DFT results

Mo2S3Se [Pm], sheet, 2 layers by DFT-LDA -> calculated energy gap 0.91 eV; vs measured: Mo2S3Se (alloy, P63/mmc): optical gap = 1.79 eV (1 layer, photoluminescence)
TiWO4 [No. 14], (001) face, 5.0 Å thick by optB88-vdW -> calculated energy gap 0.41 eV
zinc-blende gallium bismuthide by GGA-PBEsol -> mean atomic volume 31.8 Å³/atom
Ti3C2F [No. 115], N_C defect, 1/8 substitution by GGA-PBEsol -> unit-cell edge length a 2.901 angstrom, lattice parameter c 7.886 angstrom, ⟨d_NN⟩ (dopant site, 6-fold coordination) 2.181 angstrom, atomic volume change ΔΩ/Ω_0 -1.567 %
oP10-iron tetraboride, (010) face, 7.9 Å thick by DFT-LDA -> DOS near E_F (about ±0.2 eV) 0.350 states/eV per atom, spin polarisation in the vicinity of the Fermi level -8.85 %, largest on-site spin moment 0.345 Bohr magnetons
m-gallium(II) telluride, nanosheet, layer number N = 1 by PBE+D3(BJ) -> cleaving energy 0.32 J/m^2
zinc-blende aluminium phosphide [No. 216] by revPBE -> mean atomic volume 21.2 Å³/atom
CaKCO3F [No. 187], (11-20) face, 7.7 Å thick by DFT-LDA -> IP 5.79 eV
LiBGeO4 [I-4], (100) surface, 4.5 Å film by GGA-PBEsol -> mean nearest-neighbour distance 1.570 angstrom, separation of the film's two opposite outermost atomic planes 4.170 angstrom, shortest interatomic contact 1.337 angstrom
SnGeSSe [No. 6], V_S^0 defect (next to 1 Ge and 2 Sn), 32-atom supercell, referenced to the pure elements by r²SCAN+rVV10 -> formation energy E_f 2.60 eV
Fe3Re [No. 194], (0001) face, 4.0 Å thick by GGA-PBEsol -> DOS near E_F (about ±0.2 eV) 1.302 states/eV per atom, spin polarisation in the vicinity of the Fermi level 2.33 %, largest on-site spin moment 0.934 Bohr magnetons
FeMnP2 [No. 31] by PET-OMat-S (machine-learned potential) (remark: without LO-TO splitting) -> maximum zone-center phonon frequency (no LO-TO splitting) 430 cm-1
HfZrO4 (HZO) [No. 88] by DFT-LDA -> mean atomic volume 10.7 Å³/atom
La2H5 [I41/amd], neutral H vacancy (14-fold site), 28-atom cell by GGA-PBEsol -> avg. 1NN radial relaxation around the defect (+ outward, − inward) -0.023 angstrom, maximum atomic displacement in the host lattice 0.066 angstrom
W3NbS8 [No. 25], V_S^0 defect (site 2 of 4), 24-atom supercell, referenced to the pure elements by revPBE (remark: doubtful: it includes the strain energy of another functional's geometry) -> formation energy E_f 2.38 eV
AlGa2InSb4 [No. 156] by GGA-PBEsol (remark: doubtful) -> arithmetic mean of the Voigt and Reuss shear moduli 23.62 GPa, Hill-averaged Young's modulus 60.93 GPa, elastic stiffness c11 81.49 GPa, elastic stiffness c12 34.17 GPa, elastic stiffness c13 27.92 GPa, elastic stiffness c33 92.37 GPa
Zn2PdAu [No. 225], (110) face, 6.6 Å thick by GGA-PBE -> E_surf 0.90 J/m^2
Ag3BiSe3 [R3c] by GGA-PBE -> m_e* 0.39 m0
GaCaGe [No. 194], Ge_Ga^0 defect, supercell size: 36 atoms by GGA-PBEsol -> avg. 1NN radial relaxation around the defect (+ outward, − inward) 0.087 angstrom, maximum atomic displacement in the host lattice 0.378 angstrom
ZrHf3O8 [No. 71], (010) face, 3.4 Å thick by SevenNet-0 (machine-learned potential) -> E_surf 1.78 J/m^2
TiHfPb2O6 [No. 87] by DFT-LDA -> max. Γ phonon freq. (computed cell) 821.8 cm-1, m_h* (harmonic average over directions) 0.641 m0
2H β-gallium(II) selenide, nanosheet, 3 monolayers by DFT-LDA -> electron affinity 4.45 eV; vs measured: GaSe (phase not stated): electron affinity = 3.35 eV
NiHf4P [No. 124] by PET-OMat-S (machine-learned potential) -> ΔH_f -0.63 eV atom⁻¹
Cs2AgBiI6 [Fm-3m] by PBE+D3(BJ) -> ΔH_f -1.25 eV atom⁻¹
ilmenite-type magnesium metagermanate, (0001) face, 13.9 Å thick by GGA-PBEsol -> electron affinity 2.22 eV
SnCu4N4 [No. 215], C_N defect, 1/16 substitution by GGA-PBE -> DOS near E_F (about ±0.4 eV) 0.719 states/eV per atom
K8SnSi3O12 [Pm] by DFT-LDA (remark: doubtful: the cell and its end members may not have kept one structure) -> energy relative to the composition-weighted average of K2SnO3 and K2SiO3 in their Pnma forms 41.54 meV atom⁻¹
AgNaH2F4 [No. 12], (010) face, 8.8 Å thick by DFT-LDA -> electron affinity 3.57 eV
SnPb4S4Se [No. 107], (100) face, 4.3 Å thick by PET-MAD-S 1.6 (machine-learned potential) -> E_surf 0.19 J/m^2
GeSi3 [No. 25], V_Si^0 defect (site 3 of 3), +1% biaxial strain in the (100) plane (cubic {110}), 32-atom supercell, Si-rich conditions by GGA-PBEsol -> formation energy E_f 3.23 eV
NbW3Te8 [Pm], neutral Te vacancy (site 3 of 8), 24-atom cell, from the pure elements by rev-vdW-DF2 -> formation energy E_f 2.80 eV
Na3S2O [P3] by GGA-PBE (remark: doubtful) -> m_h* (harmonic average over directions) 1.934 m0